Calculated properties

Compound, Space group, Method, Remark, Formation energy [eV per atom], experimental value
Au2BrI, Amm2, PBE+D3(BJ), -, -0.12, -
In₂GeSiO₇, Cm, revPBE, doubtful: it includes the strain energy of another functional's geometry, -1.67, -
Y₅ScTa₂O₁₄, C2/m, PBE, doubtful: it includes the strain energy of another functional's geometry, -3.33, -
Ga₆Se₅S, Cm, rev-vdW-DF2, -, -0.59, -
BaSrZrHfO₆, Pmmm, r2SCAN, -, -3.60, -
W₂MoCrN₄, P3m1, LDA, doubtful: it includes the strain energy of another functional's geometry, -0.73, -
Ti3Mn3Sn2, P-6m2, PBE, doubtful, -0.08, -
Sc₂OSeTe, R3m, r2SCAN+rVV10, doubtful: it includes the strain energy of another functional's geometry, -2.20, -
Al₃P₂As, Cm, r2SCAN, -, -0.70, -
Sn₃GeSe₈, P2/m, LDA, doubtful: it includes the strain energy of another functional's geometry, -0.27, -
H2ZrMoO6, R-3, PBE, -, -1.77, -
CSnO₄, P2₁, r2SCAN, doubtful: it includes the strain energy of another functional's geometry, -1.31, -
Mo2Se3Te, P3m1, PW91, doubtful: it includes the strain energy of another functional's geometry, -0.54, -
beta-HGaO2, Pmn21, PBE, -, -1.53, "HGaO2 (Pnma): formation enthalpy = -705.1 kJ/mol, or -1.827 eV/atom (powder, from solubility measurements and heat-capacity entropy)"
Zn3MoN4, Pmn21, LDA, doubtful: it includes the strain energy of another functional's geometry, -0.47, -
FeCoB₂, I4̄m2, SevenNet-l3i5 (machine-learned potential), -, -0.40, -
gallium selenide (GaSe), I4/mcm, MACE-MPA-0 (machine-learned potential), -, -0.45, GaSe (phase not stated): formation enthalpy = -161.2 kJ/mol
SnGe₆Si, P3m1, PBEsol, -, 0.05, -
Fe₂Pt₃Ni₃, P4̄m2, PBE, -, -0.18, -
Al₃NPAs, P3m1, LDA, -, -0.62, -
GeSi₂N₄, P2₁/m, PET-OMat-S (machine-learned potential), -, -0.80, -
AuIn, Fm-3m, PBE, -, -0.18, AuIn (phase not stated): formation enthalpy = -10.8 kcal/mol (298.15 K)
Sr2HfPbO6, C2/m, LAK, doubtful: it includes the strain energy of another functional's geometry, -2.86, -
villiaumite (sodium fluoride), -, PBE+D3(BJ), -, -2.79, formation enthalpy = -576.6 kJ/mol (villiaumite)